When monoclinic MgCdZn₂O₄ (Pm) (+2% axial strain along [001] at fixed cross-section) is calculated with DFT-LDA, the direction-averaged hole mass mh (harmonic mean) is 0.518 mₑ, the strain-induced change in total energy is 2.739 meV atom⁻¹ and the longitudinal stress in uniaxial tension (+) or compression (−) is 3.809 GPa. When a sheet of Cr2PbGeI2 (+1% biaxial strain in its plane) is calculated with DFT (PBE) (remark: doubtful), the work function is 4.54 eV. When orthorhombic B₂NP (Amm2) is calculated with GFN1-xTB (tight binding) (remark: without LO-TO splitting), the highest Γ-point phonon frequency is 1358 cm-1. We ran WC on cubic ordered Si₀.₅Sn₀.₅ (F4̄3m) and found that its bulk modulus B is 62 GPa. We ran DFT-LDA on Hf2TaTiO8 (Pmm2) and found that its formation energy per atom is -3.55 eV/atom. We ran DFT-LDA on Cs2Ba2Cl5Br (Cmmm) (remark: doubtful) and found that its direction-averaged hole mass mh (harmonic mean) is 2.485 mₑ. When SbNiSe3 (C2/m) (at 4.5 GPa) is calculated with rVV10, the volume per atom is 21.8 A^3/atom. When Ga4Al4N7As (Pm) (+1.6% uniaxial strain along [100]) is calculated with DFT (PBE), the longest N–neighbour distance in the first coordination sphere is 2.049 Å and the ⟨ε⊥⟩ is -0.368 %. When trigonal Ge₂InSbTe₅ (P3m1) is calculated with r2SCAN meta-GGA, the density of states within about 0.2 eV of the Fermi energy is 0.283 states/eV per atom. When trigonal ordered Mg₀.₅Zn₀.₅O (P3m1) (biaxially strained by +3.6% in the (0001) plane, cell otherwise fixed) is calculated with HSE06@PBE, the computed bandgap is 3.23 eV. In experiments on Mg0.5Zn0.5O (alloy, P63mc), the band gap is 4.5 eV (film). When a 2D slab of HfSn₂S₅Se (+1.5% equibiaxial in-plane strain) is calculated with SCAN (remark: doubtful), the ionization energy is 6.78 eV. We ran r2SCAN meta-GGA on monoclinic Hf₂Ti₂CN₃ (Cm) (ε_biax = +1.6% in the (001) plane) and found that its volume per atom is 11.0 A^3/atom. We ran r²SCAN+rVV10 on hexagonal TiSiC₂ (P6̄m2) and found that its density of states within about 0.2 eV of the Fermi energy is 0.090 states/eV per atom. We ran DFT (PBEsol) on monoclinic MnNbSi₂ (P2₁) (uniaxial strain ∥ [010]: +1.6%) and found that its longest Mn–neighbour distance in the first coordination sphere is 2.293 Å and its ⟨ε⊥⟩ is -0.445 %. When PdAuAg6 (P4/mmm) (-2.4% biaxial strain in the (001) plane, other dimensions held) is calculated with EAM (force field), the strain-induced change in total energy is 16.24 meV atom⁻¹ and the half-trace of the in-plane stress tensor (compression negative) is -7.140 GPa. We ran PET-OMat-S (machine-learned potential) on Zr5AgSb3 (P63/mcm) (-1.6% uniaxial strain along [11-20]) and found that its volume per atom is 21.4 A^3/atom.